Simulation summary

Na2TaNbO6 in P4/mmm
functional: MACE-MPA-0+D3(BJ) (machine-learned potential)
remark: without LO-TO splitting
top optical phonon: 905 cm-1

Pb2CuN2 in I4/mmm
functional: MACE-MPA-0 (machine-learned potential)
volume: 17 Å³/atom

ZrSSe, free-standing 2D crystal, on the lattice of SnSSe
functional: DFT-r2SCAN
ionization energy: 6.2 eV

Fe4PtNi3 in C2/m, +1% biaxial strain in the (001) plane
functional: DFT-PBE
lattice constant a: 8.246 Å
lattice constant b: 3.661 Å
lattice constant c: 7.167 Å
density: 10.18 g/cm³
mean distance to the nearest neighbour: 2.502 Å
shortest distance from Fe to its first shell of neighbours: 2.474 Å

Mn3O4 in Fd-3m, #227, at 8 GPa
functional: rev-vdW-DF2
remark: doubtful
density of states within about 0.4 eV of the Fermi level: 0.609 states/eV per atom
spin polarisation near the Fermi level: 62.61 %

YLuTa2O8 in P2, #3, -2.4% biaxial strain in the (010) plane
functional: DFT-PBEsol
hole mass (harmonic mean over directions): 2.004 m_e
energy relative to the unstrained cell: 16.56 meV/atom
mean in-plane stress, positive in tension: -9.194 GPa

CuAu-type In0.5Ga0.5As
functional: PET-OMat-S (machine-learned potential)
remark: without LO-TO splitting
top optical phonon: 229 cm-1

ordered Si2.5Ge0.5N4 in Cc, #9, -1.6% uniaxial strain along [100]
functional: DFT-PBEsol
volume: 11 Å³/atom

In2AsSb in P-4m2
functional: WC
energy of formation: -0.1 eV/atom

K3ZnH5 in I4/mcm
functional: DFT-PBEsol
volume: 16 Å³/atom
lab value: volume 17.83 Å³/atom (diffraction)

TiNb2CN2 in P3m1, #156
functional: SevenNet-l3i5 (machine-learned potential)
volume: 11 Å³/atom

Bi2S3, free-standing 2D crystal, +1% biaxial strain in its plane
functional: DFT-PBEsol
hole mass (harmonic mean over directions): 1.450 m_e
energy relative to the unstrained cell: 0.959 meV/atom
mean in-plane stress, positive in tension: 0.407 N/m

SnTiC2 in R-3m, -1.2% biaxial strain in the (0001) plane
functional: DFT-PBEsol
lattice constant a: 3.173 Å
lattice constant c: 15.64 Å
density: 6.960 g/cm³
mean distance to the nearest neighbour: 2.224 Å
shortest distance from C to its first shell of neighbours: 2.199 Å
longest distance from C to its first shell of neighbours: 2.300 Å

BaSrTi2O6 in R3m, #160, -2.4% biaxial strain in the (0001) plane, other dimensions held
functional: optB88-vdW
mean electron mass: 0.77 m_e

YPdTlO4 in I4mm, #107
functional: RPBE
remark: doubtful
density of states within about 0.2 eV of the Fermi level: 0.107 states/eV per atom

Hf2Zr3CN4 in R-3m, #166, +0.5% biaxial strain in the (0001) plane
functional: DFT-r2SCAN
theoretical band gap: 0.0 eV

Al4Te2SeS in P3m1
functional: PBE+D3(BJ)
hole mass (harmonic mean over directions): 0.338 m_e

ordered Sc2Se0.5Te2.5 in Cm, #8, at 4 GPa
functional: DFT-HSE06
theoretical smallest direct gap: 0.703 eV

SnSi5C6 in P3m1, #156, +0.8% uniaxial strain along [0001]
functional: MACE-MPA-0+D3(BJ) (machine-learned potential)
volume: 11 Å³/atom

PbSn4Te5 in I4/mmm
functional: PET-MAD-S 1.6 (machine-learned potential)
energy of formation: -0.3 eV/atom

W2MoTi3Si3 in I4mm, #107
functional: DFT-r2SCAN
energy of formation: -0.2 eV/atom

ordered NiGe0.5Si0.5 in Pmc21, #26
functional: DFT-PBEsol
volume: 12 Å³/atom

Ba2CaReS6 in I4/m, #87, -2% uniaxial strain along [001]
functional: PET-OMAD-S (machine-learned potential)
volume: 24 Å³/atom

PbFCl-type ZrOS, +1.5% biaxial strain in the (001) plane
functional: DFT-r2SCAN
hole mass (harmonic mean over directions): 0.485 m_e

Pt4Bi7Sb in R3, -0.8% biaxial strain in the (0001) plane
functional: DFT-PBEsol
strain normal to the (0001) plane: 0.967 %

ScCu3In2O6 in C2/m, #12, +1.5% uniaxial strain along [010], other dimensions held
functional: DFT-PBEsol
energy relative to the unstrained cell: 1.557 meV/atom
uniaxial stress, positive in tension: 2.748 GPa

rocksalt HfC, +3% biaxial strain in the (110) plane
functional: MACE-MPA-0 (machine-learned potential)
remark: without LO-TO splitting
top optical phonon: 354 cm-1

SrNb2C2 in P2/m, #10, -2% biaxial strain in the (001) plane
functional: DFT-r2SCAN
density of states within about 0.2 eV of the Fermi level: 0.536 states/eV per atom
energy relative to the unstrained cell: 9.194 meV/atom
mean in-plane stress, positive in tension: -3.986 GPa

Fe2Co2Pd in R3m
functional: AM05
density of states within about 0.2 eV of the Fermi level: 1.186 states/eV per atom
spin polarisation near the Fermi level: -73.73 %
largest spin moment on one atom: 2.769 μB

ordered Hf0.5Zr0.5O2 in Pc, #7, -1.5% biaxial strain in the (001) plane
functional: DFT-HSE06
theoretical smallest direct gap: 5.881 eV

ordered Ge0.9Si0.1 in R3m, #160
functional: DFT-r2SCAN
remark: doubtful
mean electron mass: 0.05 m_e

ScCdInO4 in R3m, #160, +1.6% biaxial strain in the (0001) plane
functional: DFT-PBEsol
lattice constant a: 3.510 Å
lattice constant c: 27.48 Å
density: 5.711 g/cm³
mean distance to the nearest neighbour: 2.120 Å
shortest distance from In to its first shell of neighbours: 2.246 Å
longest distance from In to its first shell of neighbours: 2.260 Å